Calculated properties

Calculations on W4Mo3 in C2/m with PET-OMat-S (machine-learned potential) (remark: without LO-TO splitting) yield a highest-frequency Γ mode without LO–TO splitting of 241 cm⁻¹.
With PBEsol, we obtain for YGaN2 in R-3m (remark: without LO-TO splitting) a highest-frequency Γ mode without LO–TO splitting of 585 cm⁻¹.
With optB88-vdW, we obtain for Mg3SSe2 in I-4m2 (remark: without LO-TO splitting) a highest-frequency Γ mode without LO–TO splitting of 360 cm⁻¹.
Calculations on Ag2CuIn in Pmm2 with PET-MAD-S 1.6 (machine-learned potential) (remark: without LO-TO splitting) yield a highest-frequency Γ mode without LO–TO splitting of 177 cm⁻¹.
Calculations on Cs2LiAsBr6 in P4/mmm with SevenNet-0 (machine-learned potential) (remark: without LO-TO splitting) yield a highest-frequency Γ mode without LO–TO splitting of 188 cm⁻¹.
With PBEsol, we obtain for GaAlO3 in R32 (remark: without LO-TO splitting) a highest-frequency Γ mode without LO–TO splitting of 700 cm⁻¹.
Calculations on SrFe2ZrO6 in R32 with CHGNet 0.3.0 (machine-learned potential) (remark: without LO-TO splitting) yield a highest-frequency Γ mode without LO–TO splitting of 584 cm⁻¹.
Calculations on CdI2 in R-3m with PBE+D3(BJ) (remark: without LO-TO splitting) yield a highest-frequency Γ mode without LO–TO splitting of 133 cm⁻¹.
With SevenNet-0 (machine-learned potential), we obtain for Zr3CN2 in P-3m1 (remark: without LO-TO splitting) a highest-frequency Γ mode without LO–TO splitting of 530 cm⁻¹.
Calculations on Hg2MgSTe2 in Imm2 (ε_[100] = +2%, uniaxial) with PBEsol (remark: without LO-TO splitting) yield a highest-frequency Γ mode without LO–TO splitting of 314 cm⁻¹.
With LDA, we obtain for L10 MnGa (remark: without LO-TO splitting) a highest-frequency Γ mode without LO–TO splitting of 283 cm⁻¹.
Calculations on Ag2HgSn in F-43m with PET-OMAD-S (machine-learned potential) (remark: without LO-TO splitting) yield a highest-frequency Γ mode without LO–TO splitting of 99 cm⁻¹.
Calculations on FeCo3Ni in R3m with PET-OMat-S (machine-learned potential) (remark: without LO-TO splitting) yield a highest-frequency Γ mode without LO–TO splitting of 278 cm⁻¹.
Calculations on cubic SrTiO3 in Pm-3m (ε_biax = +3% in the (001) plane) with PBEsol (remark: without LO-TO splitting) yield a highest-frequency Γ mode without LO–TO splitting of 534 cm⁻¹. When unstrained SrTiO3 (cubic perovskite, Pm-3m) is measured, the highest zone-centre phonon is 546 cm⁻¹ (earlier experimental reports).
With PBEsol, we obtain for ordered Mg0.5Cd0.5Te in P-4m2 (ε_[001] = -2.4%, uniaxial) (remark: without LO-TO splitting) a highest-frequency Γ mode without LO–TO splitting of 252 cm⁻¹.
With PBE, we obtain for SiPdGe in P4/nmm (remark: without LO-TO splitting) a highest-frequency Γ mode without LO–TO splitting of 389 cm⁻¹.
Calculations on Ta2VTiSi4 in Pmm2 with PET-OMAD-S (machine-learned potential) (remark: without LO-TO splitting) yield a highest-frequency Γ mode without LO–TO splitting of 433 cm⁻¹.
Calculations on Hf3SnO8 in Cmmm with PBEsol (remark: without LO-TO splitting) yield a highest-frequency Γ mode without LO–TO splitting of 680 cm⁻¹.
Calculations on Be2TaVC2 in P-6m2 with MACE-MPA-0 (machine-learned potential) (remark: without LO-TO splitting) yield a highest-frequency Γ mode without LO–TO splitting of 787 cm⁻¹.
Calculations on Zr2Nb3N5 in R-3m with PET-MAD-S 1.6 (machine-learned potential) (remark: without LO-TO splitting) yield a highest-frequency Γ mode without LO–TO splitting of 502 cm⁻¹.
With PBEsol, we obtain for ordered MnS0.5Se0.5 in R-3m (ε_biax = +1.5% in the (0001) plane) (remark: without LO-TO splitting) a highest-frequency Γ mode without LO–TO splitting of 246 cm⁻¹.
With PBE, we obtain for CsCl-type RbBr in Pm-3m (remark: without LO-TO splitting) a highest-frequency Γ mode without LO–TO splitting of 62 cm⁻¹. As measured, RbBr (Fm-3m) has a highest zone-centre phonon of 88 cm⁻¹ (film, far-infrared transmission).
With MACE-MPA-0 (machine-learned potential), we obtain for PtGeSi in I-4m2 (remark: without LO-TO splitting) a highest-frequency Γ mode without LO–TO splitting of 225 cm⁻¹.
Calculations on W2MoO9 in Cmmm with PET-MAD-S 1.6 (machine-learned potential) (remark: without LO-TO splitting) yield a highest-frequency Γ mode without LO–TO splitting of 928 cm⁻¹.